Computed values

* rhombohedral Mg13O14 (#148): r2SCAN meta-GGA calculated Eg (direct) 5.23 eV
* orthorhombic GaGeY (#63): r2SCAN, with independent particles extinction coefficient κ of the film at a wavelength of 365 nm 3.26, film n at 365 nm 2.33
* cubic nickel oxide, temperature: 300: Boltzmann equation in r2SCAN+U r2SCAN+U BTE mode-averaged phonon linewidth normalized by frequency at room temperature 1.29 %, coherence fraction κC/κL at room temperature (r2SCAN+U, BTE) 0.33 %
* tetragonal CS2 (carbon disulfide) (#122): HSE06 hybrid DFT calculated band gap 2.44 eV
* rhombohedral Bi3Sb6Te (#160): r2SCAN+rVV10 calculated band gap 0.00 eV
* triclinic Ga3MnO6 (#1): r2SCAN+U, at 0 K, by one route spontaneous polarisation 101.3 μC/cm2
* tetragonal CdMgS2 (#122): HSE06 hybrid DFT calculated Eg (direct) 3.23 eV, calculated SOC-corrected band gap 3.21 eV
* sinoite (disilicon dinitride oxide): r2SCAN meta-GGA volume 11.8 Å3/atom; vs observed: volume 11.76 Å³/atom (diffraction)